DFT results

At the PBE+D3(BJ) level, monoclinic MoSSe (Cm) (under biaxial strain of -3.6% in the (100) plane, other dimensions fixed) shows a computed smallest direct gap of 0.966 eV.

According to DFT-PBEsol, monoclinic YSc2In3N6 (yttrium scandium indium nitride) (C2/m) (under uniaxial strain of -0.8% in the [010] direction) has a computed smallest direct gap of 0.396 eV.

At the GW (G0W0 from PBE) level, orthorhombic BaTiO3 (barium titanium oxide) (Amm2) shows a computed smallest direct gap of 4.587 eV. In experiments on BaTiO3 (P4mm), the smallest direct gap is 3.05 eV (298 K, optical absorption).

According to DFT-HSE06, tetragonal PbSnO3 (lead tin oxide) (P4mm) (in the PbTiO3 lattice) has a computed smallest direct gap of 3.996 eV. As measured, unstrained PbSnO3 (Fd-3m) has a band gap of 2.8 eV (powder, UV-vis diffuse reflectance).

At the DFT-r2SCAN level, rock-salt SnTe (remark: doubtful: the gap is so narrow that the bands may be crossed or inverted) shows a computed smallest direct gap of 0.137 eV. In the lab, it shows a band gap of 0.18 eV.

At the GW (G0W0 from PBE) level, cubic Ba2AlTaO6 (barium aluminum tantalum oxide) (Fm-3m) shows a computed smallest direct gap of 5.232 eV.

At the GW (G0W0 from PBE) level, alpha-MgCl2 (R-3m) (biaxially strained by +3% in the (0001) plane) shows a computed smallest direct gap of 7.703 eV. Measurements on unstrained MgCl2 (R-3m) find a band gap of 9.2 eV.

At the HSE06@PBE level, orthorhombic Al2GaBN4 (Pmm2) (under 4 GPa) shows a computed smallest direct gap of 3.728 eV.

At the GFN1-xTB (tight binding) level, monoclinic GeSi2N4 (P2_1/m) (under uniaxial strain of -0.5% in the [001] direction) shows a computed smallest direct gap of 3.921 eV.

At the DFT-PBEsol level, orthorhombic Ca2ZrTiO6 (calcium zirconium titanium oxide) (Pmm2) (in the Pb2ZrTiO6 lattice) shows a computed smallest direct gap of 2.780 eV.

At the HSE06@PBE level, a sheet of MoSe2 (+0.75% biaxial strain in its plane) shows a computed smallest direct gap of 1.801 eV.

According to GFN1-xTB (tight binding), hexagonal BN (under uniaxial strain of -1.5% in the [1-100] direction) has a computed smallest direct gap of 3.393 eV. In the lab, BN (hexagonal layered, P63/mmc) shows a smallest direct gap of 6.36 eV (film, 300 K, photocurrent excitation spectroscopy).

According to HSE06@PBE, wurtzite CdSe (P6_3mc) (uniaxial strain ∥ [0001]: +1%, transverse dimensions constant) has a computed smallest direct gap of 1.258 eV. Experimentally, unstrained CdSe (P63mc) has a band gap of 1.74 eV (300 K).

At the HSE03 level, tetragonal CdAg2GeSe4 (I-42m) shows a computed smallest direct gap of 0.546 eV.

At the HSE06@PBE level, monoclinic Zn2Ga2InAlO8 (Pm) (under uniaxial strain of -1.5% in the [100] direction) shows a computed smallest direct gap of 3.397 eV.

According to DFT-HSE06, monoclinic Al6P2As3Sb (Cm) (under uniaxial strain of -0.8% in the [001] direction) has a computed smallest direct gap of 2.037 eV.